Computed values

DFT-LDA run on antifluorite Mg2Sn (space group Fm-3m) finished: volume = 25 Å³/atom [observed: volume = 25.73 Å³/atom (diffraction)]
PET-OMat-S+D3(BJ) (machine-learned potential) run on ordered Sc0.8In0.2N (space group I4/m), +1% biaxial strain in the (001) plane finished: volume = 12 Å³/atom
SevenNet-l3i5+D3(BJ) (machine-learned potential) run on low-temperature 4H-SrMnO3, +1.5% biaxial strain in the (001) plane (remark: not the ground state) finished: volume = 12 Å³/atom [observed: unstrained SrMnO3 (P63/mmc): volume = 11.64 Å³/atom (diffraction)]
PET-OMAD-S (machine-learned potential) run on SnZn4SeTe4 (space group Cm) finished: volume = 26 Å³/atom